DFT results

When Ga$_{6}$Ti$_{5}$ (space group Cmmm) is calculated with BEEF-vdW (remark: doubtful: it includes the strain energy of another functional's geometry), the formation enthalpy is -0.37 eV atom⁻¹.
We ran DFT (PBEsol) on Au$_{2}$NiCo$_{3}$Mn$_{2}$N (space group Fmm2) and found that its magnetic moment is 1.10 μB per atom.
When Pd5Cu4Ge2Sb (space group P3m1) is calculated with PET-OMat-S (machine-learned potential), the formation enthalpy is -0.22 eV atom⁻¹.
When fluorite CaF$_{2}$ is calculated with HSE06 hybrid DFT, the calculated lowest direct bandgap is 9.616 eV and the hole effective mass (harmonic mean over directions) is 1.948 m₀. Measurements on CaF2 (Fm-3m) find a smallest direct gap of 11.7 eV (fluorite, single crystal, Γ15-Γ1 interband transition, above exciton peak, reflection spectra).
When Cu$_{5}$AgTa$_{2}$Ti$_{2}$ (space group P4mm) is calculated with r2SCAN+rVV10, the calculated band gap E$_{g}$ is 0.00 eV.
We ran HSE06 hybrid DFT on PbTe (space group P6$_{3}$/mmc) (starting from the NiAs-type structure) and found that its calculated band gap E$_{g}$ is 0.40 eV. In the lab, PbTe (rock salt, Fm-3m) shows a band gap of 0.19 eV (4 K, earlier experiment).
When ordered Ge$_{0.5}$Si$_{0.5}$O$_{2}$ (space group Cmmm) is calculated with r2SCAN meta-GGA, the formation enthalpy is -2.33 eV atom⁻¹.
We ran N12 on NbTa$_{3}$Zr$_{2}$N$_{2}$ (space group P4mm) (remark: doubtful: it includes the strain energy of another functional's geometry) and found that its formation enthalpy is -0.80 eV atom⁻¹.
We ran vdW-DF-C09 on VBiO$_{3}$ (space group R3c) (at the lattice parameters of BiNiO$_{3}$) and found that its magnetic moment is 0.40 μB per atom.
We ran rev-vdW-DF2 on GaSnHgF$_{6}$ (space group P3) and found that its calculated band gap E$_{g}$ is 0.00 eV.
We ran HSE06 hybrid DFT on Y$_{6}$AsS$_{4}$ (space group Cmcm) (remark: doubtful: it includes the strain energy of another functional's geometry) and found that its formation enthalpy is -1.92 eV atom⁻¹.
We ran TASK on Ge4SSe2Te (space group Pm) (+4.5% shear strain between [010] and [100]) and found that its calculated lowest direct bandgap is 1.166 eV.
When GaAl$_{2}$In$_{3}$N$_{5}$As (space group Cm) (ε_[010] = -1%, uniaxial) is calculated with r2SCAN meta-GGA, the a-axis lattice constant is 13.09 Å, the lattice parameter b is 3.370 Å, the unit-cell parameter c is 8.340 Å, the ρ is 5.784 g/cm^3, the nearest-neighbor distance averaged over all atoms is 2.036 Å and the shortest Ga–neighbor distance in the first coordination shell is 2.030 Å.
When Ta$_{2}$CuO$_{6}$ (space group P4$_{2}$/mnm) (-4.5% [110] uniaxial strain, lateral dimensions fixed) is calculated with r2SCAN meta-GGA, the magnetic moment is 0.11 μB per atom.
When CuFe$_{4}$Hf (space group F-43m) is calculated with PET-OMat-S (machine-learned potential), the bulk modulus K is 132 GPa.
When KSbF$_{6}$ (space group R-3) is calculated with DFT (PBEsol), the bulk modulus K is 14 GPa.
We ran HSE06 hybrid DFT on AuNaTeSe$_{2}$ (space group C2/c) and found that its calculated band gap E$_{g}$ is 1.24 eV.
We ran HSE06 hybrid DFT on MnNaO$_{2}$ (space group P-1) (at the lattice parameters of AgMnO$_{2}$) and found that its magnetic moment is 0.00 μB per atom.
When AlPt$_{2}$ (space group Pnma) (+0.5% equibiaxial strain in (100)) is calculated with r2SCAN meta-GGA, the a-axis lattice constant is 5.387 Å, the lattice parameter b is 4.096 Å, the unit-cell parameter c is 7.981 Å, the ρ is 15.73 g/cm^3, the nearest-neighbor distance averaged over all atoms is 2.549 Å and the shortest Al–neighbor distance in the first coordination shell is 2.544 Å.
When Ga$_{2}$AgPSe$_{2}$ (space group I-4m2) (+0.5% equibiaxial strain in (001)) is calculated with DFT (PBEsol), the cell volume per atom is 22.9 Å^3/atom.
We ran PET-OMAD-S (machine-learned potential) on TiHfMg$_{2}$N$_{4}$ (space group P-1) (P-1 configuration) and found that its bulk modulus K is 196 GPa.
When YAg2Al2 (space group I4/mmm) is calculated with DFT-LDA, the density of states within about 0.2 eV of the Fermi energy is 0.526 states/eV per atom.
We ran OFR2 on TaPd7 (space group Fm-3m) and found that its formation enthalpy is -0.26 eV atom⁻¹.
When AuRuMn$_{2}$Sb$_{2}$ (space group P-4m2) is calculated with PBEsol+SOC, the density of states within about 0.2 eV of the Fermi energy is 0.495 states/eV per atom, the maximum spin magnetic moment on a single atom is 3.565 μ_B and the largest orbital moment magnitude on any atom is 0.065 μ_B.